| Formula | Symmetry | Case | Method | Result | observed |
|---|---|---|---|---|---|
| tetragonal Zn5Au3Ir | I4mm, tetragonal | - | r²SCAN | volume 15 Å³/atom | - |
| hexagonal Mo2Cs3Br9 | P6_3/mmc, hexagonal | - | r2SCAN+rVV10 | volume 33 Å³/atom | volume = 33.06 Å³/atom (diffraction) |
| hexagonal Os3P | P6_3/mmc, hexagonal | - | PBE | magnetic moment 0.0 μB/atom | - |
| monoclinic CdBiO2I | P2_1/m, monoclinic | - | G₀W₀@r2SCAN (with r2SCAN's spin-orbit coupling added) | calculated least direct gap by G0W0 with spin-orbit coupling 3.46 eV; calculated excess of the least direct gap over the band gap by G0W0 with spin-orbit coupling 0.19 eV | - |
| tetragonal PaInF6 | P4_2/m, tetragonal | - | r²SCAN | density 5.42 g/cm³; cohesive energy 5.27 eV/atom | - |
| monoclinic FeCuF6 | P2_1/c, monoclinic | - | r2SCAN+U | density 3.97 g/cm³; energy above competing phases -1 meV/atom | - |
| monoclinic AlKSi3O8 | C2, monoclinic | - | r2SCAN0 | volume 14 Å³/atom | - |
| tetragonal ScAgTe2 | I-42d, tetragonal | - | HSE06 | volume 34 Å³/atom | - |
| cubic Hg4Pt | Im-3m, cubic | - | PBE | formation energy -0.1 eV/atom | formation enthalpy = -9.1 kcal/mol |
| rhombohedral strontium nitride chloride | R-3m, rhombohedral | - | r²SCAN | formation energy -1.7 eV/atom | - |
| monoclinic Pd2NiO4 | C2/m, monoclinic | - | PBE+U | formation energy -0.7 eV/atom | - |
| Li3SbSe4 | P-43m | - | a fit to the RPA's screening (on r2SCAN's bands) | inverse range of the screening 1.07 Å⁻¹ | - |
| hexagonal CaKSb | P6_3/mmc, hexagonal | - | HSE06 | calculated band gap 0.9 eV | - |
| AlZrGe2N5 | R3m | - | r²SCAN | density 5.48 g/cm³; cohesive energy 5.34 eV/atom | - |
| BaU2Sb2As2 | P4/nmm | - | the learned potential PET-OMATPES, at its own relaxed structure and not DFT's | volume in a learned potential, at its own relaxed structure 31.72 Å³ per atom; formation energy in a learned potential, at its own relaxed structures -0.887 eV per atom; energy above rivals in a learned potential, at its own relaxed structures 190 meV per atom | - |
| tetragonal Ni5NbTe2 | I4/mmm, tetragonal | - | r2SCAN+rVV10 | volume 17 Å³/atom | - |
| trigonal rubidium chromate | P-3m1, trigonal | - | r²SCAN | volume 19 Å³/atom | Rb2CrO4 (Pnma): volume = 18.61 Å³/atom (diffraction) |
| FeGaS3 | Cm | element: Fe | PBEsol+U+V | mean U by linear response 5.82 eV; mean V to the ligands by linear response 0.65 eV; d share of the valence-band top by PBEsol+U+V 4 % | - |
| orthorhombic CoRbF4 | Cmcm, orthorhombic | - | r2SCAN+U | largest atomic moment 3.06 μB; magnetisation 0.00 T; lead of parallel spins over the best other order -123 meV per magnetic atom | - |
| PbCd(CN2)2 | I-42d | - | r2SCAN+rVV10 | density 5.53 g/cm³; cohesive energy 4.81 eV/atom | - |
| triclinic VHgAg3O4 | P1, triclinic | - | r²SCAN | magnetic moment 0.0 μB/atom | - |
| cubic InScRb2Br6 | Fm-3m, cubic | - | r2SCAN+rVV10 | density 3.67 g/cm³; energy above competing phases 68 meV/atom; cohesive energy 3.44 eV/atom | - |
| trigonal GaSi2Se | P-3m1, trigonal | - | HSE06 | calculated least direct gap 1.66 eV | - |
| TiTaRe | I4mm | - | r²SCAN | calculated band gap 0.0 eV | - |